First-principles data

1. LaIr3 (R-3m, no. 166): vdW-DF2 magnetization M 0.0 μB/atom
2. FeB-type MnB (Pnma): r2SCAN magnetization M 1.0 μB/atom; vs measured: saturation moment per atom = 0.97 μB (0 K)
3. C15 LaPt2: revPBE magnetization M 0.0 μB/atom
4. C40 VSi2 (P6422): r2SCAN magnetization M 0.1 μB/atom
5. Heusler Co2TiAl (Fm-3m): optB86b-vdW magnetization M 0.2 μB/atom; vs measured: saturation moment per atom = 0.1875 μB (5 K, SQUID magnetometry)
6. AlV4S8 (F-43m, no. 216): r²SCAN0 (remark: in its own antiferromagnetic order) magnetization M 0.0 μB/atom
7. A15-type V3Ge: rVV10 magnetization M 0.0 μB/atom
8. Zr3Al (Pm-3m): LDA magnetization M 0.0 μB/atom
9. TaFe2 (P63/mmc): r²SCAN+D3 magnetization M 1.4 μB/atom
10. C15 LaRu2 (Fd-3m, no. 227): PBE magnetization M 0.0 μB/atom
11. calcite-type VBO3 (R-3c): PBE0 magnetization M 0.4 μB/atom; vs measured: saturation moment per atom = 0.362 μB (single crystal, static magnetisation)
12. zincblende CuF: BEEF-vdW magnetization M 0.0 μB/atom
13. MnP-type IrSi: RPBE magnetization M 0.0 μB/atom
14. rocksalt CrN (Fm-3m, no. 225): r2SCAN (remark: in its own antiferromagnetic order) magnetization M 0.0 μB/atom
15. L21 Rh2MnGe: BEEF-vdW (remark: in its own antiferromagnetic order) magnetization M 0.0 μB/atom; vs measured: saturation moment per atom = 1.155 μB (saturation magnetisation)
16. LiNiPO4 (Pnma): r²SCAN0 (remark: in its own antiferromagnetic order) magnetization M 0.0 μB/atom
17. V (Im-3m): RPBE magnetization M 0.0 μB/atom
18. B20 MnSi: r²SCANh magnetization M 1.1 μB/atom; vs measured: saturation moment per atom = 0.2 μB (cubic B20, single crystal, SQUID magnetometry)
19. CaCuP2O7 (P21/c, no. 14): PBEsol (remark: in its own antiferromagnetic order) magnetization M 0.0 μB/atom
20. Co3Al2Si3O12 garnet: r²SCAN+U (remark: in its own antiferromagnetic order) magnetization M 0.0 μB/atom
21. Ir3Ge7-type Mo3Sb7: BLYP magnetization M 0.0 μB/atom
22. USi3 (Pm-3m): OFR2 magnetization M 0.0 μB/atom
23. CuAl2-type FeGe2: LDA (remark: in its own antiferromagnetic order) magnetization M 0.0 μB/atom
24. Pd: r²SCAN+D4 magnetization M 0.4 μB/atom